Simulation summary

1. CaSrAl7Ge (P4mm): PET-OMat-S (machine-learned potential) E_f -0.24 eV per atom
2. Fe2Ni (Fm-3m): RPBE E_f 0.51 eV per atom
3. rhombohedral perovskite BiAlO3: GGA-PBE E_f -2.08 eV per atom
4. TiTaSi4 (F222): GGA-PBE (remark: doubtful: it includes the strain energy of another functional's geometry) E_f -0.51 eV per atom
5. InGa6Sb7 (R3m): WC (remark: doubtful: it includes the strain energy of another functional's geometry) E_f -0.10 eV per atom
6. PbFCl-type lanthanum fluoride sulfide: GGA-PBEsol E_f -3.16 eV per atom
7. GaIn2BN4 (Cm): GGA-PBE E_f 0.07 eV per atom
8. Ta2Si4C5Ge (P3m1): SevenNet-0 (machine-learned potential) (remark: doubtful: it includes the strain energy of another functional's geometry) E_f -0.08 eV per atom
9. Sc2Ni2Sn (P4/mbm): GGA-PBE E_f -0.61 eV per atom
10. α-germanium monoselenide: DFT-LDA (remark: doubtful: it includes the strain energy of another functional's geometry) E_f -0.20 eV per atom; vs observed: formation enthalpy = -50.3 kJ/mol, or -0.261 eV/atom (298.15 K, fluorine combustion calorimetry)
11. Li6SiWTe8 (P-42m): GGA-PBEsol (remark: doubtful: it includes the strain energy of another functional's geometry) E_f -0.41 eV per atom
12. Ag2NiSn (Fm-3m): DFT-LDA E_f 0.20 eV per atom
13. LaNbO4 (P-4m2): RPBE (remark: doubtful: it includes the strain energy of another functional's geometry) E_f -2.75 eV per atom
14. GaSc2BN4 (P3m1): PET-OMat-S (machine-learned potential) E_f -0.86 eV per atom
15. tin(IV) nitride (I-43d): DFT-LDA E_f 0.01 eV per atom
16. bismuth sodium titanate (R3): r²SCAN E_f -2.69 eV per atom
17. CaPbCrNbO6 (F-43m): GGA-PBE E_f -2.30 eV per atom
18. MgAuBi (P4/nmm): GGA-PBEsol E_f -0.24 eV per atom
19. Nb3Al5 (Pmmm): GGA-PBE (remark: doubtful: it includes the strain energy of another functional's geometry) E_f -0.31 eV per atom
20. KZnAs (P6_3/mmc): DFT-LDA E_f -0.46 eV per atom
21. L12 PdAu3 (Pm-3m): RPBE E_f -0.07 eV per atom; vs observed: PdAu3 (alloy, Fm-3m): formation enthalpy = -32 kJ/mol (298 K, direct reaction calorimetry)
22. AlAg (R-3m): PET-OMAD-S (machine-learned potential) E_f -0.10 eV per atom
23. Pt2GeSi (Pmc2_1): RPBE (remark: doubtful: it includes the strain energy of another functional's geometry) E_f -0.50 eV per atom
24. SiGe5 (P2_1): DFT-LDA E_f 0.15 eV per atom
25. IrCoAl2 (P4/mmm): SevenNet-0 (machine-learned potential) E_f -0.80 eV per atom
26. InGaPSb (Pmm2): WC (remark: doubtful: it includes the strain energy of another functional's geometry) E_f -0.13 eV per atom
27. In2GaScN4 (Pm): MACE-MPA-0 (machine-learned potential) E_f -0.48 eV per atom
28. paraelectric LN: rSCAN (remark: doubtful: it includes the strain energy of another functional's geometry) E_f -2.69 eV per atom; vs observed: LiNbO3 (rhombohedral, R3c): formation enthalpy = -1342 kJ/mol (powder, 298 K, oxide melt solution calorimetry with thermochemical cycle)
29. PtPdGeSi (P2_1/m): PET-OMat-S (machine-learned potential) E_f -0.53 eV per atom
30. PdAgSn8 (C222): MACE-MPA-0 (machine-learned potential) E_f -0.11 eV per atom
31. CoCu (Fd-3m): GGA-PBEsol E_f 0.14 eV per atom
32. ZnCdSn2O6 (R3): PBEsol+D3(BJ) (remark: doubtful: it includes the strain energy of another functional's geometry) E_f -1.59 eV per atom